We ran DFT (PBEsol) on ordered ReS₀.₅Se₁.₅ (space group P3m1) and found that its electronic density of states near the Fermi level (within about 0.2 eV) is 0.703 states/eV per atom. We ran DFT (PBE) on CdB₂ZrO₆ (space group R3̄) and found that its formation enthalpy is -2.49 eV/atom. We ran PET-OMAD-S (machine-learned potential) on TiNb (space group R-3m) and found that its average volume per atom is 17.4 Å3/atom. We ran DFT (PBEsol) on cinnabar-type mercuric selenide and found that its average volume per atom is 25.2 Å3/atom. Experiment gives HgSe (F-43m) a volume of 27.98 Å³/atom (diffraction). We ran rev-vdW-DF2 on ordered Sn₀.₂₅Ge₀.₇₅Te (space group Pm) (-1% isotropic strain within the (001) plane) and found that its average volume per atom is 28.5 Å3/atom. We ran DFT (PBEsol) on CoRh (space group P6̄m2) and found that its net magnetic moment μ is 1.21 Bohr magnetons per atom. We ran DFT (PBE) on ordered Sn₀.₂₅Si₀.₇₅O₂ (space group Fmm2) and found that its computed minimum direct band gap is 3.591 eV. When Mg₂Co₃Ni₃C₂ (space group P4mm) is calculated with PET-OMat-S (machine-learned potential), the Debye temperature ΘD from the average sound velocity is 536.9 K. We ran DFT (PBE) on Ag₅Pb₂O₆ (space group P3̄1m) (under uniaxial strain of -1.2% in the [0001] direction) and found that its mean strain normal to the load axis is 0.481 %. We ran DFT (PBEsol) on potassium tetrafluorocuprate(II) (space group I4/mmm) (remark: not the ground state) and found that its highest spin moment of any atom is 0.385 Bohr magnetons. We ran DFT (PBEsol) on Ti5VO10 (space group Amm2) (+3% biaxial strain in the (001) plane, other dimensions held) (remark: doubtful) and found that its strain energy is 24.96 meV/atom. When BaCu₃O₄ (space group Cmmm) (shear strain of +3.6% between the [100] and [001] directions) is calculated with PBE+D3, the electronic density of states near the Fermi level (within about 0.2 eV) is 0.372 states/eV per atom. We ran DFT (PBEsol) on ordered SrZr₀.₅Hf₀.₅O₃ (space group Pmm2) and found that its D_calc is 6.427 g cm⁻³, its average nearest-neighbor distance ⟨dNN⟩ is 2.166 angstrom, its lattice constant a is 4.105 angstrom, its lattice constant b is 8.216 angstrom, its length of lattice vector c is 4.144 angstrom and its average nearest-neighbor distance at the 6-coordinate Hf site is 2.058 angstrom. We ran DFT (LDA) on BaPbZr₂O₆ (space group P4/mmm) (-1% isotropic strain within the (001) plane) (remark: doubtful) and found that its reciprocal of the direction-averaged inverse hole effective mass is 1.465 m_0. When cubic CuRh₂O₄ (+1% isotropic strain within the (001) plane) is calculated with DFT (PBEsol), the average volume per atom is 11.0 Å3/atom. Measurements on unstrained CuRh2O4 (I41/amd) find a volume of 10.76 Å³/atom (295 K, diffraction). When KTiSe₂ (space group R3m) is calculated with DFT (PBEsol), the average volume per atom is 23.1 Å3/atom. We ran DFT (PBE) on AuAg (space group Pm3̄m) and found that its electronic density of states near the Fermi level (within about 0.2 eV) is 0.290 states/eV per atom. We ran DFT (r2SCAN) on NbTaRuCo₅ (space group Pmm2) and found that its maximum distance from Nb to its first-shell neighbors is 2.620 angstrom. When Ga₂Se₂Te (space group R3̄m) is calculated with rVV10, the average volume per atom is 24.8 Å3/atom. As measured, Ga2Se2Te (I41md) has a volume of 28.26 Å³/atom (diffraction). When Ga₂BiI (space group P6̄m2) is calculated with r2SCAN+rVV10 (remark: doubtful: it includes the strain energy of another functional's geometry), the formation enthalpy is -0.04 eV/atom. When ordered Mo₀.₅W₀.₅S₂ (space group P6̄m2) (-0.8% isotropic strain within the (0001) plane) is calculated with rev-vdW-DF2, the average volume per atom is 17.7 Å3/atom. When Zn₂V₂Ta₂O₉ (space group P3̄c1) is calculated with PBE+U, the formation enthalpy is -2.61 eV/atom. When ScZnAlO₄ (space group R3m) (+2% isotropic strain within the (0001) plane) is calculated with DFT (PBEsol), the out-of-plane strain normal to (0001) is -1.741 %. We ran PET-OMat-S (machine-learned potential) on hcp ruthenium metal (-0.5% isotropic strain within the (0001) plane) (remark: without LO-TO splitting) and found that its maximum zone-center phonon frequency (no LO-TO splitting) is 247 cm^-1.